Q: What does GGA-PBE give for Hf2MnSb2Ta3 [Pm]?
A: The net magnetic moment μ is 0.1 μ_B/atom.

Q: What does GGA-PBE give for AlMo6Pt [Pm-3]?
A: The heat of formation is -0.2 eV per atom.

Q: What does r²SCAN give for In2NSb [R3m] (+0.75% uniaxial strain along [11-20])?
A: The mean atomic volume is 24 Å³ per atom.

Q: What does GGA-PBEsol give for PbCd2S3 [Cc] (-3.6% uniaxial strain along [010])?
A: The largest Cd–ligand distance in the first coordination shell is 2.547 Å and the mean transverse normal strain is 1.803 %.

Task: estimate the GGA-PBE result for La2AlGaO6 [R-3] (at 15 GPa) (remark: doubtful).
Answer: orientationally averaged effective hole mass (harmonic average) 1.237 m_e

Q: What does PBE+D3 give for C6Si5Sn [P3m1] (+2.4% biaxial strain in the (0001) plane, other dimensions held)?
A: The electron effective mass is 0.40 m_e.

Task: estimate the r²SCAN result for Al3AsP2 [I-4m2].
Answer: bulk modulus B 86 GPa

Task: estimate the r²SCAN+rVV10 result for super-tetragonal BiFeO3.
Answer: net magnetic moment μ 0.0 μ_B/atom
Experimentally, BiFeO3 (perovskite) has a saturation moment per atom of 0.01 μB (in a saturating field, 5 K, weak ferromagnetism of canted antiferromagnet, epitaxial film, SQUID magnetometry).

Task: estimate the GGA-PBEsol result for a two-dimensional (2D) nanosheet of ordered Cd0.5Zn0.5F2 (+3.6% uniaxial strain along a shortest lattice vector).
Answer: electron effective mass 0.55 m_e

Task: estimate the PET-MAD-S 1.6 (machine-learned potential) result for Br3Cl3CsPtTl [R3m].
Answer: heat of formation -1.2 eV per atom

Task: estimate the PET-OMat-S (machine-learned potential) result for CuAu-ordered GaSb0.5As0.5 [P-4m2] (-0.8% biaxial strain in the (100) plane).
Answer: strain energy 1.239 meV atom⁻¹ and average in-plane normal stress (+ tensile, − compressive) -0.925 GPa

Q: What does MACE-MPA-0 (machine-learned potential) give for YAg2 [I4/mmm] (+2.25% shear strain between [110] and [001])?
A: The frequency of the lowest Γ-point optical mode (negative values denote imaginary frequencies) is 94.77 cm^-1.

Q: What does GGA-PBE give for MoN2Zr [P-6m2]?
A: The density of states within about 0.2 eV of the Fermi energy is 0.421 states/eV per atom and the mean magnitude of the group velocity on the Fermi surface is 2.431 10⁵ m/s.

Q: What does GGA-PBE give for N3NbTi2 [P-3m1]?
A: The density of states within about 0.2 eV of the Fermi energy is 0.475 states/eV per atom.

Q: What does GGA-PBE give for ordered In0.5Ga0.5S [P-3m1] (remark: doubtful: it includes the strain energy of another functional's geometry)?
A: The heat of formation is -0.6 eV per atom.

Q: What does GGA-PBEsol give for hexagonal InGaO3 [P63/mmc] (at 3 GPa)?
A: The lattice parameter along the a axis is 3.312 Å, the cell parameter along the c axis is 12.00 Å, the ρ is 6.775 g/cm^3, the average nearest-neighbor distance ⟨dNN⟩ is 1.981 Å and the average distance from the Ga site to its 5 nearest neighbors is 1.928 Å.
As measured, InGaO3 (P63/mmc) at ambient pressure has a = 3.31, c = 12.039 Å (diffraction).

Task: estimate the GGA-PBEsol result for beta-O7Si2Y2 (+3% biaxial strain in the (001) plane).
Answer: mean atomic volume 13 Å³ per atom
When unstrained O7Si2Y2 (C2/m) is measured, the volume is 12.92 Å³/atom (280 K, diffraction).

Task: estimate the PBE0 result for K2TaNbO6 [Fm-3m].
Answer: calculated VBM–CBM gap 3.8 eV
When KTa0.5Nb0.5O3 (alloy) is measured, the band gap is 3.6 eV.

Task: estimate the r²SCAN result for IrO6Sr2Ti [P4/mcc] (remark: doubtful: it includes the strain energy of another functional's geometry).
Answer: heat of formation -2.7 eV per atom

Task: estimate the GGA-PBEsol result for CHfSiTi [R3m] (+3% biaxial strain in the (0001) plane).
Answer: calculated VBM–CBM gap 0.0 eV

Task: estimate the GGA-PBEsol result for Al2In3P4Sb [Cm].
Answer: electron effective mass 0.09 m_e

Q: What does rigid-ion Morse (force field) give for GeO6Ti2 [C222]?
A: The mean atomic volume is 18 Å³ per atom.

Task: estimate the GGA-PBEsol result for AgPt3 [Cmmm] (-1.5% uniaxial strain along [001]).
Answer: largest Pt–ligand distance in the first coordination shell 2.797 Å and mean transverse normal strain 0.479 %

Q: What does LDA give for CdSnO3 [C2/m]?
A: The d_min(O–first shell) is 1.959 Å and the largest O–ligand distance in the first coordination shell is 2.199 Å.

Task: estimate the TPSS result for C5Ge3Si6Sn2 [P3m1] (+3% shear strain between [1-100] and [0001]).
Answer: density of states within about 0.4 eV of the Fermi energy 0.171 states/eV per atom

Q: What does rigid-ion Morse (force field) give for ordered Sn0.25Si0.75O2 [R3m] (at 7.5 GPa)?
A: The mean atomic volume is 18 Å³ per atom.

Task: estimate the GGA-PBEsol result for CsInNb2O7 [P4/mmm].
Answer: ρ 5.472 g/cm^3, average nearest-neighbor distance ⟨dNN⟩ 2.090 Å, lattice parameter along the a axis 3.840 Å, cell parameter along the c axis 11.23 Å and average distance from the In site to its 12 nearest neighbors 2.639 Å

Q: What does MACE-MPA-0 (machine-learned potential) give for O3SnZn [Ibam] (remark: without LO-TO splitting)?
A: The highest optical phonon frequency at Γ is 786 cm^-1.

Task: estimate the PET-OMat-S (machine-learned potential) result for AuVO2 [R-3m].
Answer: frequency of the lowest Γ-point optical mode (negative values denote imaginary frequencies) 13.15 cm^-1

Q: What does GGA-PBEsol give for GeO8Si2Sn [Imm2] (+1% uniaxial strain along [010])?
A: The orientationally averaged effective hole mass (harmonic average) is 1.347 m_e, the strain energy is 1.082 meV atom⁻¹ and the axial stress under uniaxial loading (tensile positive) is 4.027 GPa.

Q: What does GGA-PBE give for As2CaPd2 [I4/mmm]?
A: The mean atomic volume is 19 Å³ per atom.

Q: What does GGA-PBEsol give for CuPt-ordered In0.5Ga0.5P?
A: The mean atomic volume is 23 Å³ per atom.